C8H8N18O8 [P-1], under biaxial strain of +2% in the (001) plane, other dimensions fixed
functional: N12
remark: doubtful: the result may have an error that comes from the set-up or the analysis
directional harmonic mean hole mass ⟨1/m_h*⟩⁻¹: 6.423 m₀

ordered Cs2SnCl2I0.5Br1.5 [Amm2]
functional: rSCAN
directional harmonic mean hole mass ⟨1/m_h*⟩⁻¹: 0.250 m₀
median energy of optical excitations: 6.288 eV

SnH3BCl5NSi [P21/m]
functional: rVV10
directional harmonic mean hole mass ⟨1/m_h*⟩⁻¹: 3.036 m₀

C8H9NTe [P-1]
functional: r2SCAN+D3(BJ)
remark: doubtful
directional harmonic mean hole mass ⟨1/m_h*⟩⁻¹: 3.944 m₀

C8H6Te2 [P21/c]
functional: LDA
remark: doubtful
directional harmonic mean hole mass ⟨1/m_h*⟩⁻¹: 1.405 m₀

YSc2In2N5 [R3m], +1.5% [0001] uniaxial strain, lateral dimensions fixed
functional: r²SCAN
directional harmonic mean hole mass ⟨1/m_h*⟩⁻¹: 0.438 m₀
energy relative to the unstrained structure: 3.031 meV per atom
tension-positive uniaxial stress: 5.542 GPa

KLaO2 [P63/mmc]
functional: mBJ
remark: doubtful
directional harmonic mean hole mass ⟨1/m_h*⟩⁻¹: 2.422 m₀

orthorhombic GeS [Pnma]
functional: HLE16
directional harmonic mean hole mass ⟨1/m_h*⟩⁻¹: 1.260 m₀
median energy of optical excitations: 4.703 eV
measured: hole mass = 1.59 m_e (orthorhombic layered, along b, 77 K, ARPES)

ordered MoS1.5Te0.25Se0.25 [Pm]
functional: GFN1-xTB (tight binding)
remark: doubtful: it relaxed to a cell whose proportions differ from the given one's by over 8%
directional harmonic mean hole mass ⟨1/m_h*⟩⁻¹: 1.040 m₀
isotropic shear modulus μ (Hill approximation): 31.67 GPa
isotropic Young's modulus in the Voigt–Reuss–Hill (VRH) scheme: 80.18 GPa
ν_VRH: 0.266

Cd5ZnS2Te4 [Cm], +1.5% equibiaxial strain in (001)
functional: GGA-PBEsol
directional harmonic mean hole mass ⟨1/m_h*⟩⁻¹: 0.169 m₀
energy relative to the unstrained structure: 3.003 meV per atom
average in-plane stress (σ_xx + σ_yy)/2 (tensile > 0): 1.190 GPa

Sc2InGaO6 [R3]
functional: mBJ
remark: doubtful
directional harmonic mean hole mass ⟨1/m_h*⟩⁻¹: 2.646 m₀

Pb2Ga2O5 [Immm]
functional: r²SCAN
remark: doubtful
directional harmonic mean hole mass ⟨1/m_h*⟩⁻¹: 1.977 m₀